As4Bi4O11S in P-1 / r2SCAN+D4 / volume 16.1 Å³ per atom
Cl2N6Zr7 in P-3m1 / DFT-r2SCAN / volume 14.0 Å³ per atom
O9S2Sb2 in P4_12_12 / DFT-r2SCAN / energy of formation -1.41 eV per atom
CoGaV6 in F4_132 / DFT-r2SCAN / calculated band gap 0.00 eV
Li2In3Ge3 in P-3m1 / DFT-PBEsol / density 5.26 g/cm³ / energy above competing phases 47 meV/atom / states at Fermi level 0.26 per eV per atom
PtTe3 in Ia-3d / r2SCAN+rVV10 / calculated band gap 0.00 eV
CuTi3 in Pm-3n, start: r²SCAN / G0W0 from r2SCAN / lifetime of electrons at 2 eV by G0W0 3.2 fs / inelastic mean free path of electrons at 2 eV by G0W0 1.0 nm / lifetime of holes at 2 eV by G0W0 2.2 fs / inelastic mean free path of holes at 2 eV by G0W0 0.7 nm / inelastic mean free path of electrons at 5 eV by G0W0 0.3 nm
GaGeLiP2S2Zn in P2 / DFT-HSE06 / calculated band gap 2.11 eV
GeMg2Sb4Sn in I-4 / DFT-r2SCAN / net moment 0.00 μB per atom
SnSe in R-3m / rev-vdW-DF2 / volume 29.0 Å³ per atom [expt.: SnSe (Fm-3m): volume 27.27 Å³/atom (diffraction)]
AlAs4AuSi2 in I-4, temperature: 300 / DFT-r2SCAN / lattice thermal conductivity along c at 300 K by the Boltzmann equation in r2SCAN 4.61 W/(m K)
Cu2MgO4Ti in C2/m / r2SCAN+U / electronic permittivity 5.74 / lowest optical vibration at Γ 81 cm⁻¹ / highest vibration at Γ, with the longitudinal shift 768 cm⁻¹ / lowest polar vibration 107 cm⁻¹ / static birefringence 3.65
Cs2I5NaTeZr in I4 / r2SCAN+rVV10 / density 4.54 g/cm³ / energy above competing phases 73 meV/atom / cohesive energy 3.25 eV/atom
Ag2Cl4Hg in Cmmm, (110) slab / r2SCAN+rVV10 (remark: may be polar) / surface energy 0.56 J/m²
Hg4As3P5 in P1, temperature: 600, bands: hse06, carriers: holes, doping: 19 / AMSET without the carriers' screening of phonons (r2SCAN's bands fitted to HSE06's, with spin-orbit coupling) / Seebeck coefficient with 10¹⁹ holes per cm³ at 600 K by AMSET 417 μV/K / peak power factor with holes at 600 K by AMSET 25.3 μW/(cm K²) / peak power factor with holes at 600 K by AMSET along the best axis 34.4 μW/(cm K²) / ratio of the best axis's peak power factor with holes at 600 K by AMSET to the worst axis's at that doping 1.7 / peak figure of merit with holes at 600 K for an assumed lattice 0.94
O2W in P2_1 / DFT-HSE06 / net moment 0.00 μB per atom
Bi4O13Ta18 in P4/mmm / DFT-r2SCAN (remark: the magnetic order is undecided) / largest atomic moment 0.10 μB / magnetisation 0.01 T / size of the spin polarisation at Fermi level 3 % / lead of parallel spins over the best other order 1 meV per magnetic atom
AlO2Pt in R-3m / DFT-r2SCAN / bulk modulus 239 GPa
AgPb3 in P4/mmm / r2SCAN+rVV10 / bulk modulus 54 GPa
IrSbTe in P213 / SCAN / density 11.21 g/cm³ [expt.: density 11.2 g/cm³ (pyrite type, 298 K, ordered, X-ray density)]
TaWO4 in Cmmm / r2SCAN+U / net moment 0.00 μB per atom
Ra2Pd2Au in Cmcm / DFT-r2SCAN / volume 30.5 Å³ per atom
Ca2Y6SbSe7 in R-3m / DFT-r2SCAN / bulk modulus 71 GPa
AsNb6Sn in F4_132 / linear response in r2SCAN / electron-phonon coupling λ 0.96
BaNaNbO6Ti in Cm / DFT-HSE06 / energy of formation -2.89 eV per atom
MgIr2O4 in Fd-3m / DFT-HSE06 / calculated least direct gap 2.92 eV
Ba3IrO9Sc2 in P-3m1 / DFT-HSE06 / calculated band gap 1.08 eV
CsGe8H in P2_1/m / DFT-HSE06 / calculated least direct gap 0.69 eV
double perovskite MnNiO6Tl2, start: HSE06 / DFT (HSE06) / band gap of the HSE06 run from which G0W0 starts 1.52 eV
wurtzite BeSe in P63mc / DFT-r2SCAN / volume 17.2 Å³ per atom
Nd4TaN5 in C2/m, (31-2) surface / DFT-r2SCAN / work function 1.84 eV
CoGa2GeNi2 in Ama2 / DFT-r2SCAN / calculated band gap 0.00 eV